First-principles data

At the RPA@r²SCAN level, AlB3N2As2 (P-6m2) (remark: doubtful: it includes the strain energy of another functional's geometry) shows an enthalpy of formation of 1.63 eV atom⁻¹.

According to PBEsol, Pd2CuSn4 (R-3m) ((11-20)-plane biaxial strain: +2%) has a mean atomic volume of 20.7 Å³ per atom.

At the PBEsol level, Pu2Au2In (P4/mbm) (remark: not the ground state) shows a lowest optical-branch frequency at the BZ center (negative for an imaginary mode) of 42.31 cm-1.

At the PBEsol+DMFT level, FeB-type titanium monoboride (ε_[100] = +4.5%, uniaxial) shows a maximum dynamically screened moment of a d shell in the paramagnetic state of 0.101 Bohr magnetons, a largest instantaneous d-shell moment m_inst of 1.575 Bohr magnetons and an effective mass enhancement of 1.151.

When unstrained AgInTe2 (I-42d) is measured, the volume is 33.02 Å³/atom (diffraction). According to MACE-MPA-0 (machine-learned potential), silver indium telluride (P3m1) ((0001)-plane biaxial strain: +1.6%) has a mean atomic volume of 35.9 Å³ per atom.

According to r²SCAN-L, Pt2Cu3Al5 (P4/mmm) has an electronic density of states near the Fermi level (within about 0.2 eV) of 0.267 states/eV per atom.

According to PBEsol, PbZnSSe (P63mc) has a mean atomic volume of 27.7 Å³ per atom.

According to PET-OMat-S (machine-learned potential), ScRhSnAl4 (P4/mmm) has a Hill-averaged shear modulus GH of 44.29 GPa, a VRH-averaged elastic modulus E of 114.7 GPa, an elastic modulus C11 of 174.4 GPa, an elastic modulus C12 of 45.78 GPa, an elastic modulus C13 of 57.81 GPa and an elastic modulus C33 of 169.6 GPa.